According to LDA, Sb substituting for Mg in orthorhombic MgSiN2 [Pna21] (25% Sb) (remark: doubtful: the moment doesn't fit the electron count, so bands are partly filled on this k-mesh) has a theoretical maximum gap around the Fermi energy of 1.058 eV and a theoretical HOMO-LUMO gap of 0.000 eV. Experimentally, undoped MgSiN2 (Pna21) has a band gap of 5.6 eV (X-ray emission and absorption).
At the HSE06 level, Zn₅Cd₂S₆Te [R3m] shows a theoretical maximum gap around the Fermi energy of 1.024 eV and a theoretical HOMO-LUMO gap of 1.024 eV.
According to DD-RSH-CAM, HP-clinoenstatite magnesium metasilicate has a theoretical maximum gap around the Fermi energy of 9.169 eV and a theoretical HOMO-LUMO gap of 9.169 eV. Experiment gives MgSiO3 (enstatite, Pbca) a band gap of 8.8 eV (300 K, normal-incidence specular reflectance).
At the HISS+SOC level, V substituting for Nb in a sheet of NbOBr2 (1 in 8) shows a theoretical maximum gap around the Fermi energy of 2.434 eV and a theoretical HOMO-LUMO gap of 2.434 eV.
According to r2SCAN+rVV10, a neutral Co-on-Mn antisite in Ca3CoMnO6 [R-3c] (44-atom cell) (remark: doubtful: the run may have ended in a false, metastable or unconverged electronic or spin state) has a theoretical maximum gap around the Fermi energy of 0.662 eV and a theoretical HOMO-LUMO gap of 0.000 eV. As measured, Ca3CoMnO6 (R-3c) has a band gap of 1.73 eV (film, UV-visible absorption).
At the DD-PBE0 level, ordered ZnS₀.₂₅Se₀.₇₅ [P-4m2] shows a theoretical maximum gap around the Fermi energy of 2.584 eV and a theoretical HOMO-LUMO gap of 2.584 eV.
At the HSE06 level, Hg substituting for Cd (site 1 of 4) in Cd2Zn2S3Se [R3m] (1 in 12) shows a theoretical maximum gap around the Fermi energy of 1.407 eV and a theoretical HOMO-LUMO gap of 1.407 eV.
At the HSE06 level, a tin substitutional on germanium (SnGe) in ZnCdGeO₄ [I2₁2₁2₁] (1 in 4) shows a theoretical maximum gap around the Fermi energy of 3.046 eV and a theoretical HOMO-LUMO gap of 3.046 eV.
At the r2SCAN+rVV10 level, ordered MoSe₀.₂₅Te₁.₇₅ [Cm] shows a theoretical maximum gap around the Fermi energy of 0.811 eV and a theoretical HOMO-LUMO gap of 0.811 eV.
According to PBE0, an antimony substitutional on sulfur (SbS) (site 1 of 8) in SnZr₂HfS₈ [P3m1] (1 in 24) (remark: doubtful) has a theoretical maximum gap around the Fermi energy of 0.308 eV, a total spin moment per cell of 0.000 μ_B and a largest local magnetic moment (spin contribution) of 0.000 μ_B.
At the HSE06 level, Cd4SnGeO8 [C2/m] shows a theoretical maximum gap around the Fermi energy of 1.835 eV and a theoretical HOMO-LUMO gap of 1.835 eV.
At the r2SCAN50 level, a neutral missing oxygen atom (VO) (next to 2 Ge and 1 Si) in HfGe₂SiO₈ [C2/m] (24-atom cell) shows a theoretical maximum gap around the Fermi energy of 6.088 eV and a theoretical HOMO-LUMO gap of 6.088 eV.
According to r2SCAN, KFeO2 [I-42d] has a theoretical maximum gap around the Fermi energy of 2.529 eV and a theoretical HOMO-LUMO gap of 2.529 eV.
At the HSE06 level, a neutral O interstitial in CaInVF6 [P312] (27-atom cell) (remark: doubtful: the run may have ended in a false, metastable or unconverged electronic or spin state) shows a theoretical maximum gap around the Fermi energy of 1.868 eV, a theoretical HOMO-LUMO gap of 0.000 eV and a largest local magnetic moment (spin contribution) of 1.292 μ_B.
According to HSE06, a free-standing 2D crystal of InAuTe₂ has a theoretical maximum gap around the Fermi energy of 2.509 eV and a theoretical HOMO-LUMO gap of 2.509 eV.
At the PBEsol level, magnesium heptaboride (MgB₇) [C2/m] shows a theoretical maximum gap around the Fermi energy of 1.409 eV and a theoretical HOMO-LUMO gap of 1.409 eV. As measured, MgB7 (Imma) has a band gap of 1.9 eV (single crystal, UV-vis spectroscopy).
According to HSE06, an antimony substitutional on tellurium (SbTe) (site 2 of 4) in Cd₃STe₂ [P1] (1 in 8) has a theoretical maximum gap around the Fermi energy of 0.368 eV and a theoretical HOMO-LUMO gap of 0.000 eV.
According to HSE06, a tungsten substitutional on germanium (WGe) (site 2 of 3) in triclinic CaGe₂O₅ (1 in 12) has a theoretical maximum gap around the Fermi energy of 2.907 eV, a theoretical HOMO-LUMO gap of 1.482 eV and a total spin moment per cell of 2 μ_B.
At the PBEsol level, a neutral missing oxygen atom (VO) (site 2 of 2) in ScYAs₂O₈ [I-4m2] (48-atom cell) shows a theoretical maximum gap around the Fermi energy of 3.171 eV and a theoretical HOMO-LUMO gap of 3.171 eV.
At the HSE06 level, a neutral Ar interstitial in MoF5 [C2/c] (36-atom cell) shows a theoretical maximum gap around the Fermi energy of 1.699 eV, a theoretical HOMO-LUMO gap of 0.103 eV, a total spin moment per cell of 6 μ_B and a largest local magnetic moment (spin contribution) of 1.139 μ_B.
At the HSE06 level, HfCr₂CaO₆ [R3] shows a theoretical maximum gap around the Fermi energy of 4.488 eV, a theoretical HOMO-LUMO gap of 4.488 eV and a largest local magnetic moment (spin contribution) of 2.579 μ_B.
According to HSE06, Cs₂Se₂O₅ [P1] has a theoretical maximum gap around the Fermi energy of 5.149 eV and a theoretical HOMO-LUMO gap of 5.149 eV.
According to HSE06, a sulfur substitutional on oxygen (SO) in anti-K2NiF4-type Bi₂Ca₄O (1 in 5) has a theoretical maximum gap around the Fermi energy of 1.475 eV and a theoretical HOMO-LUMO gap of 1.475 eV.
At the HSE06 level, Zn₃CdS₃Se [Pma2] shows a theoretical maximum gap around the Fermi energy of 2.644 eV and a theoretical HOMO-LUMO gap of 2.644 eV.